Calculated properties

Task: estimate the DFT-PBEsol result for KMgLuH6 (P3m1).
Answer: lowest optical phonon at the zone centre (negative if imaginary) -783.3 cm⁻¹

Task: estimate the BLYP result for thiospinel CuCr4FeS8.
Answer: net moment 0.50 μB per atom
Experiment gives Fe0.5Cu0.5Cr2S4 (alloy, F-43m) a saturation moment per atom of 0.4571 μB (4 K, SQUID magnetometry).

Q: What does SevenNet-l3i5 (machine-learned potential) give for Zr3NbO8 (Amm2)?
A: The shear modulus (Hill average) is 46.68 GPa, the Young's modulus (Hill average) is 128.0 GPa, the Poisson's ratio (Hill average) is 0.371, the longitudinal speed of sound in a polycrystal is 6.201 km/s, the transverse speed of sound in a polycrystal is 2.812 km/s and the elastic Debye temperature is 417.1 K.

Task: estimate the DFT-PBEsol result for Ti7C3N4 (R3m) (-1.5% equibiaxial strain in (11-20)).
Answer: density of states within about 0.4 eV of the Fermi level 0.305 states/eV per atom, energy relative to the unstrained cell 8.288 meV/atom and mean in-plane stress, positive in tension -9.619 GPa

Task: estimate the PET-OMAD-S (machine-learned potential) result for Al5P4As (I-4) (-2% biaxial strain in the (001) plane).
Answer: volume 20.5 Å³ per atom

Task: estimate the PET-OMat-S (machine-learned potential) result for Pb4Te3Se (R3m).
Answer: shear modulus (Hill average) 14.28 GPa, Young's modulus (Hill average) 37.00 GPa, elastic constant C11 52.74 GPa, elastic constant C12 18.32 GPa, elastic constant C13 24.29 GPa and elastic constant C33 35.34 GPa

Q: What does DFT-r2SCAN give for Ge3Si3N8 (Imm2)?
A: The volume is 9.1 Å³ per atom.

Task: estimate the PET-OMAD-S+D3(BJ) (machine-learned potential) result for CsKSe (F-43m).
Answer: energy of formation -1.10 eV per atom

Task: estimate the DFT-PBEsol result for Sc4AlN5 (R-3m) (-1.2% equibiaxial strain in (0001)).
Answer: volume 10.4 Å³ per atom

Task: estimate the DFT-PBEsol result for La3FeAl2O9 (P4/mmm) (-1% biaxial strain in the (001) plane).
Answer: density of states within about 0.4 eV of the Fermi level 0.172 states/eV per atom, spin polarisation near the Fermi level -55.26 %, energy relative to the unstrained cell 3.015 meV/atom and mean in-plane stress, positive in tension -4.357 GPa

Q: What does DFT-r2SCAN give for In4GaP5 (Imm2)?
A: The longest distance from P to its first shell of neighbours is 2.561 Å.

Task: estimate the RPBE result for SnWO5 (Pm).
Answer: calculated smallest direct gap 1.286 eV

Q: What does vdW-DF2 give for Al2S3 (P61) (at p = 2 GPa)?
A: The calculated band gap is 3.13 eV.
Experimentally, Al2S3 (α, P61) at ambient pressure has a band gap of 4.1 eV (300 K).

Q: What does DFT-PBEsol give for PbSnSSe (C2)?
A: The volume is 26.0 Å³ per atom.

Q: What does DFT-PBEsol give for SrMgNi4O8 (I-4m2) (alternating spin-up and spin-down (100) planes)?
A: The largest spin moment on one atom is 0.515 μB and the energy relative to the ferromagnetic start is 4.48 meV per Ni atom.

Q: What does DFT-PBEsol give for hexagonal Laves phase HfAl2 (+1% equibiaxial strain in (0001))?
A: The volume is 17.2 Å³ per atom.

Task: estimate the DFT-PBEsol result for a freestanding sheet of ScInSb2Te6 (remark: doubtful).
Answer: electron affinity 4.79 eV

Q: What does DFT-PBE give for ScIn3O6 (P-3m1) ([11-20] axis strained uniaxially by +0.8%)?
A: The energy relative to the unstrained cell is 0.294 meV/atom and the uniaxial stress, positive in tension is 0.933 GPa.

Task: estimate the DFT-r2SCAN result for PbTiO3 (R3m).
Answer: calculated band gap 2.45 eV

Task: estimate the DFT-PBE result for SmV3Ni2 (P6/mmm).
Answer: energy of formation 0.01 eV per atom

Q: What does DFT-PBE give for NiFe (P-6m2) (+1.5% shear strain between [1-100] and [0001])?
A: The net moment is 1.55 μB per atom.
Experimentally, unstrained Fe0.5Ni0.5 (alloy, Fm-3m) has a saturation moment per atom of 1.56 μB (single crystal, 300 K, disordered, volume magnetization).

Q: What does vdW-DF-cx give for MgZnO2 (Pm) (-2% biaxial strain in the (010) plane)?
A: The mean electron mass is 0.26 electron masses.

Q: What does DFT-PBE give for a freestanding sheet of ZrSe2?
A: The calculated smallest direct gap is 1.126 eV.

Task: estimate the DFT-PBEsol result for Au2CuIn (Pmmm).
Answer: energy of formation -0.10 eV per atom

Q: What does PBE+D3(BJ) give for 4H-SnS2?
A: The calculated smallest direct gap is 1.430 eV.
In the lab, SnS2 (P-3m1) shows a smallest direct gap of 2.88 eV (optical measurement).

Q: What does PET-MAD-S 1.6 (machine-learned potential) give for V2NbCN2 (Pm)?
A: The bulk modulus is 262 GPa.

Task: estimate the GW (G0W0 from PBE) result for Cu2ScGaO4 (P-3m1).
Answer: calculated band gap 2.23 eV

Q: What does DFT-r2SCAN give for CrMnAs2 (Pnnm)?
A: The density of states within about 0.2 eV of the Fermi level is 0.480 states/eV per atom, the spin polarisation near the Fermi level is 21.49 % and the largest spin moment on one atom is 3.281 μB.

Task: estimate the SevenNet-l3i5 (machine-learned potential) result for Hf5CN4 (R-3m).
Answer: elastic constant C44 143.1 GPa, Poisson's ratio (Hill average) 0.288, longitudinal speed of sound in a polycrystal 5.621 km/s, transverse speed of sound in a polycrystal 3.067 km/s and elastic Debye temperature 446.6 K

Q: What does DFT-PBEsol give for ScGaO3 (R3c)?
A: The calculated smallest direct gap is 3.966 eV.

Q: What does SevenNet-l3i5 (machine-learned potential) give for rock-salt ZnO (Fm-3m)?
A: The shear modulus (Hill average) is 60.03 GPa, the Young's modulus (Hill average) is 161.3 GPa, the elastic constant C11 is 227.9 GPa, the elastic constant C12 is 143.5 GPa and the elastic constant C44 is 76.05 GPa.
In the lab, ZnO (hexagonal, P63mc) shows a Young's modulus of 122 GPa (polycrystal, 293 K). In the lab, ZnO (wurtzite, P63mc) shows a shear modulus of 43 GPa (single crystal, average computed from measured stiffnesses).

Task: estimate the DFT-PBE result for MgGeN2 (R-3m).
Answer: hole mass (harmonic mean over directions) 0.701 m_e